Computed values

| Formula | Symmetry | Case | Method | Average volume per atom [A^3/atom] | experiment |
|---|---|---|---|---|---|
| Mg4LaSi3 | P4/mmm | - | DFT-HSE06 | 21 | - |
| open-framework Si (Si24) | Cmcm | -0.5% biaxial strain in the (010) plane | DFT-PBEsol | 21 | unstrained Si (Fd-3m): volume = 20.02 Å³/atom (298 K, diffraction) |
| tetragonal Bi1 Na3 Se4 | I-42m, #121 | - | DFT-r2SCAN | 34 | - |
| trigonal Cs1 F6 K1 Pb1 | P3m1, #156 | ε_biax = -1% in the (0001) plane | DFT-r2SCAN | 18 | - |